Computed values

With PBE+U, we obtain for triclinic magnesium nickel oxide (MgNi6O8) [P-1] a V/N of 13.0 Å^3/atom.

Calculations on monoclinic MnFe3Ni4 intermetallic [P2/m] ((001) in-plane biaxial strain of +1.5%, no out-of-plane cell relaxation) with AM05 yield a total magnetic moment per atom of 1.53 μ_B/atom.

Calculations on rhombohedral indium gallium aluminum antimonide (InGa2AlSb4) [R3m] (biaxial ε∥ = -1%, (11-20) plane) with PBE yield an ε⊥ (normal to the (11-20) plane) of 0.663 %.

Calculations on Heusler SnAg2Li with SevenNet-l3i5 (machine-learned potential) yield an E_f of -0.24 eV per atom.

With GLLB-SC, we obtain for a 2D sheet of ScBi2SbSe2Te4 (biaxially strained in plane by +1.5%) an effective mass of electrons of 0.20 m_e.

Calculations on monoclinic GeSiS2Se2 [C2] (-0.5% uniaxial strain parallel to [001]) with LDA yield an εs of 10.1.

With HSE06@PBE, we obtain for orthorhombic barium strontium hafnium oxide (BaSrHf2O6) [Imm2] (under +3.38% shear between [100] and [010]) a calculated Eg of 5.54 eV.

With SevenNet-0+D3(BJ) (machine-learned potential), we obtain for pilsenite (Bi4Te3) [R-3m] (biaxial ε∥ = -3%, (0001) plane) an elastic strain energy of 7.975 meV/atom and an avg. in-plane stress (+ = tension) of -1.341 GPa.

Calculations on tetragonal tungsten molybdenum selenide (WMoSe6) [P4mm] with rSCAN (remark: doubtful) yield a density of states within about 0.2 eV of the Fermi energy of 0.310 states/eV per atom.

Calculations on a sheet of In2TeSe with PBE (remark: without LO-TO splitting) yield a highest-frequency Γ mode without LO–TO splitting of 203 cm-1.

Calculations on monoclinic zirconium platinum sulfide (ZrPtS4) [C2/m] (uniaxially strained by +1.6% along [001], zero transverse strain) with PET-OMAD-S+D3(BJ) (machine-learned potential) yield a frequency of the lowest Γ-point optical mode (negative values denote imaginary frequencies) of -98.62 cm-1.

With SevenNet-0 (machine-learned potential), we obtain for Hf8C3N3 [Cm] (Cm order with 67% unlike pairs) an incompressibility of 206 GPa.

With PBEsol, we obtain for orthorhombic TiNbGa2 intermetallic [Pmmm] ((001) in-plane biaxial strain of -2.25%, no out-of-plane cell relaxation) (remark: doubtful) an avg. in-plane stress (+ = tension) of -8.554 GPa.

With HSEsol, we obtain for a 2D sheet of BiSnSbTe4 (remark: doubtful) an electron affinity χ of 4.45 eV.

Calculations on KMoS2 [P-1] with PBE yield a V/N of 20.0 Å^3/atom.

Calculations on monoclinic calcium zinc oxide (CaZnO2) [C2/m] with r2SCAN yield a calculated Eg of 3.07 eV.

Calculations on monoclinic SnGeTe2 [C2/m] (atomic ordering with C2/m symmetry) with LDA (remark: doubtful: it includes the strain energy of another functional's geometry) yield an E_f of -0.17 eV per atom.

With HSE06@PBE, we obtain for orthorhombic Al3Ga3NP5 [Pmm2] a calculated Eg of 1.87 eV.

As measured, InP (F-43m) has a volume of 25.41 Å³/atom (diffraction). With MACE-MPA-0 (machine-learned potential), we obtain for zinc-blende indium monophosphide [F-43m] a V/N of 26.7 Å^3/atom.

Calculations on α-anhydrous magnesium chloride (external pressure of 2 GPa) with BLYP+D3(BJ) (remark: without LO-TO splitting) yield a highest-frequency Γ mode without LO–TO splitting of 370 cm-1.

Calculations on tetragonal Cd4SeTe3 [P-4m2] with HSE03 yield a calculated Eg (direct) of 1.278 eV.

Calculations on cubic sodium bismuth hafnium oxide (NaBiHf2O6) [Fm-3m] with PBEsol yield an E_f of -2.56 eV per atom.

Calculations on layered perovskite Sr2MoO4 [I4/mmm] (at 6 GPa) with LAK yield a V/N of 13.9 Å^3/atom.

With PBE, we obtain for cubic FePtNi6 intermetallic [Fm-3m] (biaxial ε∥ = +2%, (111) plane) a density of states within about 0.2 eV of the Fermi energy of 1.214 states/eV per atom, a spin polarization near the Fermi level of -70.91 %, a largest atomic spin magnetic moment of 3.103 Bohr magnetons, an elastic strain energy of 11.18 meV/atom and an avg. in-plane stress (+ = tension) of 7.279 GPa.

Calculations on tetragonal Ca6PSbCl6 [P4/mmm] (constrained to the Ca6PAsCl6 lattice) with LDA yield a calculated Eg (direct) of 1.488 eV.

With rev-vdW-DF2, we obtain for monoclinic hafnium zirconium chloride (HfZrCl8) [P2] (biaxial ε∥ = -1.5%, (001) plane) an effective mass of electrons of 3.67 m_e.

With PBE, we obtain for InAlO3 [Cm] (+1% biaxial strain in the (010) plane) an elastic strain energy of 1.773 meV/atom and an avg. in-plane stress (+ = tension) of 2.719 GPa.

Experimentally, Sr (Fm-3m) has a band gap of 0 eV (a metal, no gap). Calculations on cubic strontium [Fm-3m] with HSE06 yield a calculated Eg of 0.00 eV.

Calculations on monoclinic Ga2Ag2SeS3 [Cm] (P1 ordering, 67% unlike pairs) with PBEsol yield a density of 5.088 g cm⁻³ and a mean nearest-neighbour (NN) spacing of 2.360 Å.

Calculations on tetragonal nickel difluoride [P42/mnm] (constrained to the MnF2 lattice) with LDA yield a calculated Eg of 0.59 eV.

Calculations on rhombohedral lead magnesium sulfide (PbMg3S4) [R3m] with PBEsol yield a lattice parameter a of 4.045 Å, a length of lattice vector c of 42.35 Å, a density of 3.389 g cm⁻³, a mean nearest-neighbour (NN) spacing of 2.491 Å, a min. Mg–1NN distance of 2.445 Å and a longest Mg bond length in the first coordination shell of 2.480 Å.

With PBE+U, we obtain for trigonal thallium mercury vanadium oxide (Tl5HgVO6) [P-31c] a calculated k-mesh bandgap (can be wider than the actual bandgap, values under 0.1 eV given as 0) of 0.00 eV.